First-principles data

CsLuCdTe3 (space group Cmcm), (010) surface
functional: r2SCAN
E_vac − E_VBM: 2.72 eV

Ni1 Pd1 Si2 (space group P21/m)
functional: r2SCAN
bulk modulus B0: 173 GPa

HfRhSi (space group Pnma)
functional: r2SCAN
modulus of rigidity (G): 108 GPa
Young's modulus: 276 GPa

TaNbW (space group Fmm2)
functional: r2SCAN
volumetric mass density: 14.73 g/cm^3
energy relative to competing phases: 45 meV per atom
cohesive energy: 7.48 eV atom⁻¹
density of states at the Fermi level: 0.93 per eV per atom

rhombohedral perovskite lanthanum gallate
functional: r2SCAN
volumetric mass density: 7.21 g/cm^3
energy relative to competing phases: -13 meV per atom
cohesive energy: 6.00 eV atom⁻¹
measured: LaGaO3 (perovskite, Pnma): density = 7.208 g/cm³ (from unit-cell volume)

Ag1 Cd1 Zr2 (space group P4mm)
functional: r2SCAN
bulk modulus B0: 104 GPa

Hf2SnC MAX phase (space group P63/mmc)
functional: r2SCAN
bulk modulus B0: 147 GPa
measured: bulk modulus = 169 GPa (211 MAX phase, hexagonal, powder, 300 K, high-pressure energy-dispersive XRD in DAC)

chalcopyrite zinc germanium phosphide
functional: Boltzmann equation in r2SCAN
off-diagonal share of the lattice thermal conductivity at 300 K from r2SCAN Boltzmann transport: 0.51 %
κL anisotropy (max/min) at 300 K from the r²SCAN phonon BTE: 1.00
300 K lattice thermal conductivity (LTC) in the lowest-κ direction from r2SCAN Boltzmann transport calculations: 41.56 W/(m K)
mean phonon Γ/ω at 300 K (r2SCAN BTE): 0.71 %
average lattice thermal conductivity at 300 K from the Boltzmann transport equation with r2SCAN: 41.60 W/(m K)
average lattice thermal conductivity at 300 K for a grain size of 20 nm (r2SCAN): 4.58 W/(m K)
measured: thermal conductivity = 0.35 W/(cm K) (chalcopyrite, single crystal)

ilmenite-type TlSbO3 (space group R-3)
functional: Meep, on r2SCAN with the gap of HSE06
flat-lens zone efficiency at λ = 365 nm: 76.7 %

Ba2MnTe3 (space group Pnma)
functional: r2SCAN
modulus of rigidity (G): 17 GPa
Young's modulus: 44 GPa

Ga6 Li1 Ti1 (space group P4/mmm)
functional: phonons alone in r2SCAN, at 300 K
conduction-electron mean free path at 300 K calculated with r2SCAN plus any correction for spin-orbit interaction: 8.7 nm
phonon-limited electrical resistivity at 300 K (r2SCAN, including any spin-orbit correction): 20.97 μΩ cm

ordered Mg0.8Cd0.2Se (space group P3m1)
functional: strained cells' stresses (r2SCAN)
longitudinal modulus M passed to AMSET: 72 GPa

C1 Hf2 N4 (space group P-3m1)
functional: HSE06
theoretical energy gap: 3.55 eV

Mo2 O6 V1(101) surface (space group P42/mnm)
functional: r2SCAN
WF: 5.45 eV

Zn3BeS4 (space group I-42m)
functional: r2SCAN
formation energy: -1.03 eV atom⁻¹

Hf5 Sb3 Zn1 (space group P63/mcm)
functional: r2SCAN+rVV10
theoretical energy gap: 0.00 eV

BiO2 (bismuth dioxide) (space group C2/c)
functional: r2SCANh, of the electrons alone, at long wavelengths
birefringence: 0.152
refractive index (RI): 2.391

Mn3 O6 W1 (space group R-3)
functional: r2SCAN+U
remark: the magnetic order is undecided
total magnetic moment per atom: 0.50 μB/atom

Cd1 P2 Sr2 (space group Cmc21)
functional: r2SCAN with independent particles and HSE06's gap
difference in optical absorption threshold between polarizations: 0.36 eV
independent-particle electronic dielectric constant: 8.01

Ba1 O1 Te1 Zn1 (space group P63mc)
functional: HSE06
theoretical energy gap: 2.97 eV

BaCu2SnS4 (CBTS) (space group P3121)
functional: HSE06 with spin-orbit coupling where it matters, over all directions
average electron effective mass: 0.23 m_e

Ca2AsCl (space group R-3m)
functional: r2SCAN+rVV10
modulus of rigidity (G): 23 GPa
Young's modulus: 57 GPa

Hg1 Rb2 Se4 Sn1 (space group I-42m)
functional: Boltzmann equation in r2SCAN+rVV10
off-diagonal share of the lattice thermal conductivity at 300 K from r2SCAN Boltzmann transport: 12.10 %
κL anisotropy (max/min) at 300 K from the r²SCAN phonon BTE: 1.97
300 K lattice thermal conductivity (LTC) in the lowest-κ direction from r2SCAN Boltzmann transport calculations: 0.57 W/(m K)
mean phonon Γ/ω at 300 K (r2SCAN BTE): 5.10 %
average lattice thermal conductivity at 300 K from the Boltzmann transport equation with r2SCAN: 0.76 W/(m K)

ferroelectric LiTaO3 (space group R3c)
functional: r2SCAN
formation energy: -2.95 eV atom⁻¹
measured: formation enthalpy = -1419.2 kJ/mol, or -2.9418 eV/atom (hexagonal, 298 K)